Computed values

Calculations on the (010) surface of LiNd2O3H (Immm) (3.6 Å film) with DFT (r2SCAN) yield an electron affinity of 2.35 eV.

Calculations on the (010) surface of FeAuSb4 (P2_1/c, No. 14) (slab thickness = 12.8 Å) with DFT (r2SCAN) yield a net moment of 0.15 μB/atom.

Calculations on the (110) surface of VMn2Zn (P4/mmm) (6.2 Å film) with PBEsol+DMFT yield a theoretical band gap of 0.00 eV.

With DFT-LDA, we obtain for a neutral Rh vacancy in Nb7Rh (R-3m) (32-atom cell) a density of states within about 0.4 eV of the Fermi level of 1.005 states/eV per atom.

With PET-MAD-S 1.6 (machine-learned potential), we obtain for TaWMo2 (P4/mmm, No. 123) a lowest optical phonon at the zone centre (negative if imaginary) of 104.0 cm⁻¹.

Calculations on Hf2TaSe4Te2 (P3m1, No. 156) with rVV10 yield a density of states within about 0.4 eV of the Fermi level of 0.352 states/eV per atom.

With SOGGA11, we obtain for Ti2Sn (P63/mmc) (remark: doubtful: the average over energy may be far from the value at the Fermi level itself, and can even change the other way) a density of states within about 0.4 eV of the Fermi level of 0.931 states/eV per atom.

Calculations on SbSeBr (P3m1, No. 156) with MACE-MPA-0+D3(BJ) (machine-learned potential) yield a shear modulus (Hill average) of 9.87 GPa, a Young's modulus (Hill average) of 25.24 GPa, an elastic constant C11 of 47.17 GPa, an elastic constant C12 of 22.48 GPa, an elastic constant C13 of 8.24 GPa and an elastic constant C33 of 20.39 GPa.

Calculations on C substituting for S in GaS (R-3m) (1 in 14) with HSE06+D3(BJ) yield a theoretical widest gap near the Fermi level of 1.474 eV and a theoretical gap between filled and empty levels of 0.839 eV. Experimentally, GaS (3-layer polytype, R-3m) has a band gap of 2.55 eV (film, room-temperature photoluminescence).

With r²SCAN+D4, we obtain for Rb2As3 (Fmmm) a theoretical widest gap near the Fermi level of 0.653 eV and a theoretical gap between filled and empty levels of 0.653 eV.

Calculations on a neutral Al-on-Zr antisite (14-fold site) in Zr6FeAl2 (P-62m) (27-atom cell, from the pure elements) with DFT (PBEsol) yield a defect formation energy of -0.31 eV.

With DFT (PBEsol), we obtain for V_Si (q = 0) in Sc2AlSi2 (Immm, No. 71) (simulation box of 40 atoms) a density of states within about 0.4 eV of the Fermi level of 0.484 states/eV per atom.

Calculations on V_Au (q = 0) (next to 4 O) in AuO (C2/c, No. 15) (in the oxygen-rich limit, using a cell of 32 atoms) with DFT (r2SCAN) yield a defect formation energy of 1.64 eV.

With DFT-LDA, we obtain for the (001) surface of InGa2AlO6 (C2/c) (10.4 Å film) an ionization energy of 6.96 eV.

With hybrid DFT (HSE06), we obtain for YSc2InC (P4/mmm) a bulk modulus of 97 GPa.

With hybrid DFT (HSE06), we obtain for Al_Ga (site 2 of 3) in Mg2NiGa8 (Cmmm, No. 65) (substituted fraction x = 1/24) a density of states within about 0.4 eV of the Fermi level of 0.303 states/eV per atom.

Calculations on B_Ge (site 2 of 8) in Ge8S3SeTe4 (P1, No. 1) (substituted fraction x = 1/16) with hybrid DFT (HSE06) yield a theoretical gap between filled and empty levels of 0.146 eV, a net spin moment of the cell of 1 μB and a largest spin moment on one atom of 0.370 μB.

With hybrid DFT (HSE06), we obtain for v_W (q = 0) in V6WGe (Pm-3, No. 200) (simulation box of 32 atoms) a density of states within about 0.4 eV of the Fermi level of 0.715 states/eV per atom.

Calculations on V_Ir (q = 0) (site 4 of 4) in Nb2Ir9Rh (P4/mmm, No. 123) (relative to the pure elements, supercell of 48 atoms) with DFT (r2SCAN) yield a defect formation energy of 2.42 eV.

With DFT-LDA, we obtain for AlB2-type CrB2 a density of states within about 0.4 eV of the Fermi level of 0.836 states/eV per atom, a spin polarisation near the Fermi level of 17.01 % and a largest spin moment on one atom of 0.224 μB. Experimentally, it has an ordered moment of 0.5 μB (hexagonal C32 (AlB2-type), single crystal, for Cr, neutron scattering).

Calculations on Sn_Nb (q = 0) (site 2 of 2) in SnZrNb2S8 (P2/m, No. 10) (simulation box of 24 atoms) with HSE06+D3(BJ) yield a density of states within about 0.4 eV of the Fermi level of 0.300 states/eV per atom.

With mTASK, we obtain for the (100) surface of BaCoTe2O8 (C2/m, No. 12) (slab thickness = 8.5 Å) a largest spin moment on one atom of 3.177 μB.

With DFT (r2SCAN), we obtain for Sn4Ge2S3Te3 (Pm) a lattice constant a of 7.210 Å, a lattice constant b of 4.178 Å and a lattice constant c of 11.14 Å.

With PET-OMat-S (machine-learned potential), we obtain for Sb2SSeTe (P21/m) (remark: doubtful: it includes the strain energy of another functional's geometry) an energy of formation of -0.19 eV/atom.

Calculations on the (101) surface of MnAu4Ag (P4/mmm, No. 123) (slab thickness = 9.4 Å) with DFT (PBEsol) (remark: not the ground state; doubtful) yield a density of states within about 0.2 eV of the Fermi level of 0.384 states/eV per atom and a spin polarisation near the Fermi level of -21.85 %.

Calculations on Ba_Sr in SrPd4Si (Pmma, No. 51) (substituted fraction x = 1/4) with MS0 (remark: doubtful: it includes the strain energy of another functional's geometry) yield a substitution energy of 0.38 eV.

With vdW-DF2, we obtain for La2AgAuGa4 (Amm2, No. 38) a volume of 24.4 Å³/atom.

With DFT (PBEsol), we obtain for LaRhAl4Si2 (P4/mmm, No. 123) a density of states within about 0.4 eV of the Fermi level of 0.320 states/eV per atom.

Calculations on Co2B (I4/mcm) with DFT (r2SCAN) yield a density of states within about 0.4 eV of the Fermi level of 0.646 states/eV per atom, a spin polarisation near the Fermi level of -60.12 % and a largest spin moment on one atom of 1.451 μB. When Co2B (I4/mcm) is measured, the ordered moment is 0.8 μB (tetragonal CuAl2-type, for Co).

Calculations on Sb_Te (site 2 of 3) in Hf2STe3 (Pm, No. 6) (substituted fraction x = 1/12) with HSE06+D3(BJ) yield a substitution energy of 1.70 eV.

With PET-MAD-S 1.6 (machine-learned potential), we obtain for V_Nb (q = 0) in ZrNbAl4 (F-43m, No. 216) (relative to the pure elements, supercell of 24 atoms) a defect formation energy of 2.76 eV.

Calculations on AlSCl (P3m1) with PET-MAD-S 1.6+D3(BJ) (machine-learned potential) yield a bulk modulus of 31 GPa.